Compound & Space group & System & Method & Remark & Result & measured \\
\hline
B1 LiCl & - & on the r2SCAN structure & r²SCAN with independent particles and r²SCAN's gap & - & high-frequency dielectric constant 3.02 & electronic permittivity 2.7 (NaCl type, infrared reflectivity oscillator fit) \\
MgB4 & #62 & - & PET-OMat (a learned potential that was trained on PBE), at its own relaxed structure and not DFT's & - & enthalpy of formation -0.1 eV/atom & formation enthalpy -105.02 kJ/mol, or -0.21769 eV/atom (powder, 298.15 K, equilibrium pressure) \\
B1 TaC & - & - & LAK & - & mean atomic volume 11 A^3/atom & volume 11.04 Å³/atom (diffraction) \\
NaCl-type TbN & - & - & RPBE & - & cell length a 4.983 Å & a = 4.92 Å \\
In & #139 & - & vdW-DF2 & - & polycrystalline shear modulus G 2.35 GPa; Young's modulus (isotropic average) 6.77 GPa; Poisson's ratio of a randomly oriented polycrystal 0.443; elastic stiffness c11 31.0 GPa; elastic stiffness c12 14.5 GPa; elastic stiffness c13 18.1 GPa & shear modulus 3.68 GPa (A6), Young's modulus 10.8 GPa (in tension), Poisson's ratio 0.455 (A6 (tetragonal)), C11 44.5 GPa (single crystal, 293 K), C12 39.5 GPa (single crystal, 293 K), C13 40.5 GPa (single crystal, 293 K) \\
Heusler-type Mn3Si & - & - & r²SCAN & - & enthalpy of formation -0.2 eV/atom & formation enthalpy -137 kJ/mol (298 K) \\
chalcopyrite SnZnP2 & #122 & - & r²SCAN+D3 & of the electrons alone, at long wavelengths & index of refraction 3.24; optical birefringence 0.00154 & - \\
CaF2 & #225 & - & r²SCAN & - & polycrystalline shear modulus G 44.5 GPa; Young's modulus (isotropic average) 115 GPa; Poisson's ratio of a randomly oriented polycrystal 0.287; elastic stiffness c12 48.4 GPa; elastic stiffness c13 48.4 GPa; elastic stiffness c44 35.6 GPa & shear modulus 42.4 GPa (fluorite, 298 K, Voigt-Reuss-Hill average), Young's modulus 110 GPa (295.5 K, Hill average of single-crystal constants), Poisson's ratio 0.28 (fluorite), C12 46 GPa (cubic, single crystal, 298 K), C44 33.8 GPa (fluorite, single crystal, 295.5 K, adiabatic) \\
K3B6O10Cl & #160 & - & HSEsol & - & enthalpy of formation -2.5 eV/atom & - \\
B6P & R-3m & - & B3LYP & - & calculated energy gap 3.7 eV & band gap 3.4 eV (rhombohedral, 298 K, indirect) \\
orthorhombic Sb2S3 & - & - & PBEsol & - & bulk modulus K 30 GPa & bulk modulus 26.9 GPa (pressure-volume equation of state) \\
monoclinic ThC2 & - & - & LAK & - & cell length a 6.814 Å; b-axis length 4.288 Å; lattice constant c 6.825 Å; β angle 102.62 deg & a = 6.691, b = 4.231, c = 6.744 Å (monoclinic C2/c, powder, on the paper's own axes) \\
gadolinium gallium garnet (Ga5Gd3O12) & - & - & PBE & - & polycrystalline shear modulus G 76.4 GPa; Young's modulus (isotropic average) 196 GPa; Poisson's ratio of a randomly oriented polycrystal 0.283; elastic stiffness c11 246 GPa; elastic stiffness c12 103 GPa; elastic stiffness c13 103 GPa & shear modulus 88.25 GPa (garnet, single crystal, 298 K, Hill average of single-crystal constants, adiabatic, ultrasonic pulse), Young's modulus 225 GPa (single crystal, undoped), Poisson's ratio 0.28 (garnet, single crystal), C11 287.03 GPa (garnet, single crystal, 293 K), C12 116 GPa (garnet) \\
scheelite-type MoBaO4 & #88 & - & HSEsol & - & calculated smallest direct gap 5.73 eV & optical gap 4.47 eV (scheelite, powder, ball-milled 30 min at 850 rpm, crystallite size 27 nm, UV-Vis absorption) \\
triclinic RuP4 & - & - & revTPSS & - & cell length a 4.712 Å; b-axis length 7.139 Å; lattice constant c 7.516 Å; α 111.15 deg; β angle 90.41 deg; interaxial angle gamma 100.35 deg & a = 4.713 Å (diffraction, on the paper's own axes) \\
alpha-MgH2 & P42/mnm & - & LAK & - & enthalpy of formation -0.3 eV/atom & formation enthalpy -76.1 kJ/mol (accepted experimental value) \\
lacunar spinel V4AlS8 & #216 & - & HSE06 & - & calculated energy gap 1.4 eV & - \\
CoRbF3 & #221 & - & LAK & - & cell length a 4.133 Å & a = 4.127 Å \\
K2ZnC4N4 & #227 & - & optB88-vdW & - & polycrystalline shear modulus G 3.47 GPa; Young's modulus (isotropic average) 9.86 GPa; Poisson's ratio of a randomly oriented polycrystal 0.419; elastic stiffness c11 26.9 GPa; elastic stiffness c12 17.0 GPa; elastic stiffness c13 17.0 GPa & - \\
tetragonal Cr5Si3 & - & - & LAK & - & Cr spin magnetic moment m_s 2.62 Bohr magnetons; Si spin magnetic moment m_s 0.03 Bohr magnetons & - \\
c-BN & - & - & vdW-DF-cx & - & polycrystalline shear modulus G 381 GPa; Young's modulus (isotropic average) 855 GPa; Poisson's ratio of a randomly oriented polycrystal 0.121; elastic stiffness c11 776 GPa; elastic stiffness c12 175 GPa; elastic stiffness c13 175 GPa & shear modulus 399 GPa (zincblende, single crystal, Brillouin scattering), Young's modulus 850 GPa (cubic, ceramic, 298 K), Poisson's ratio 0.12 (cubic, polycrystal, 298 K), C11 820 GPa (cubic, 298 K), C12 190 GPa (cubic, 298 K) \\
alpha-VNaO3 & #15 & - & HSE06+D3 & - & calculated energy gap 5.0 eV & band gap 3.1 eV (powder, 295 K, diffuse reflectance) \\
ThRh3 & Pm-3m & - & HSEsol & - & mean atomic volume 17 A^3/atom & volume 17.82 Å³/atom (diffraction) \\
rynersonite (Ta2CaO6) & - & on the r2SCAN structure & HSE06 & on the structure from r²SCAN & high-frequency dielectric constant 4.26 & - \\
KAg2SbS4 & I-42m & on the r2SCAN+rVV10 structure & r²SCAN+rVV10 with independent particles and HSE06's gap, where absorption reaches 1 per μm & by direct transitions alone, 1.20 eV above the indirect gap & calculated optical gap 2.48 eV & - \\
La10OSe14 & #142 & - & PBE0 & - & calculated smallest direct gap 3.01 eV & - \\
C15 ScAl2 & Fd-3m & - & BEEF-vdW & - & cell length a 7.566 Å & a = 7.58 Å (powder XRD) \\
zinc-blende BP & F-43m & - & RPBE & without LO-TO splitting & highest-frequency Γ mode without LO–TO splitting 791 cm⁻¹ & highest zone-centre phonon 794 cm⁻¹ (zinc blende, 300 K, Raman scattering) \\
In2Zn2S5 & #160 & - & r²SCAN+D3 & - & cell length a 3.862 Å; lattice constant c 45.434 Å & a = 3.85, c = 46.27 Å (IIIa, 300 K) \\
RhSi & #14 & - & BLYP & - & enthalpy of formation -0.6 eV/atom & RhSi (P213): formation enthalpy -122.17 kJ/mol \\
rock-salt SnTe & Fm-3m & - & BLYP & - & mean atomic volume 36 A^3/atom & volume 31.45 Å³/atom (diffraction) \\
alpha-SnSe & - & - & HSE06 & - & mean atomic volume 28 A^3/atom & SnSe (Fm-3m): volume 27.27 Å³/atom (diffraction) \\